Calculations on YCuSeTe in R-3m with PBEsol yield a lowest optical-branch frequency at the BZ center (negative for an imaginary mode) of 14.80 cm^-1.
Calculations on A15 SnV$_{3}$ in Pm$\bar{3}$n with r2SCAN yield a unit-cell parameter a of 4.935 Å, a ρ of 7.504 g/cm³, an average nearest-neighbor distance of 2.540 Å and an average distance from Sn to its 12 nearest neighbors of 2.759 Å. Measurements on it find a = 4.97 Å (diffraction).
Calculations on trigonal ordered Li$_{3}$As$_{0.5}$P$_{0.5}$ in P$\bar{3}$m1 (superlattice with a 2 + 2 repeat) with r2SCAN yield a volume per atom of 15.2 A^3/atom.
Calculations on hexagonal AlCd$_{2}$ in P$\bar{6}$2m with PET-OMAD-S (machine-learned potential) yield a lowest optical-branch frequency at the BZ center (negative for an imaginary mode) of 28.62 cm^-1.
Calculations on trigonal AuPdPtSn$_{2}$ in P3m1 with LDA yield a lowest optical-branch frequency at the BZ center (negative for an imaginary mode) of 55.08 cm^-1.
With r2SCAN, we obtain for tetragonal Ga$_{3}$NSb$_{2}$ in I$\bar{4}$m2 a ρ of 5.887 g/cm³, an average nearest-neighbor distance of 2.368 Å, a unit-cell parameter a of 3.965 Å, a lattice parameter c of 16.74 Å and an average Ga-site bond length (first coordination sphere) of 2.368 Å.
With PET-OMat-S (machine-learned potential), we obtain for Sn3Ge5 in I-42m (remark: doubtful: the cell and its end members may not have kept one structure) a mixing enthalpy (reference states: Sn and Ge, both in space group I41/amd) of 15.60 meV/atom.
Calculations on CsNaLiTaS4 in I-4 with AM05 yield a volume per atom of 27.9 A^3/atom.
With r2SCAN, we obtain for Zr2As in I4/mmm a unit-cell parameter a of 3.943 Å, a lattice parameter c of 15.22 Å, a ρ of 7.223 g/cm³, an average nearest-neighbor distance of 2.784 Å, a min. Zr–1NN distance of 2.782 Å and a maximum first-shell bond length around zirconium of 2.881 Å.
With PBEsol, we obtain for BaZn2Sn3 in P6/mmm a C44 of 10.79 GPa, a directionally averaged bare plasma frequency of 6.899 eV, a free-carrier plasma energy in the ab plane of 6.633 eV, a ħω_p,c of 7.401 eV, an orientationally averaged ρλ figure of merit of 11.12 10⁻¹⁶ Ω m² and a product of resistivity and electron mean free path in the ab plane of 11.81 10⁻¹⁶ Ω m².
Calculations on tetragonal Al$_{4}$FeNi$_{3}$ in P4/mmm with rev-vdW-DF2 yield an electronic DOS in a window of about ±0.2 eV centered on the Fermi energy of 0.586 states/eV per atom.
Calculations on rhombohedral NSnTi$_{2}$ in R$\bar{3}$m (in the unit cell of Ti$_{2}$GeN) with HSE06 yield a lowest optical-branch frequency at the BZ center (negative for an imaginary mode) of 133.9 cm^-1.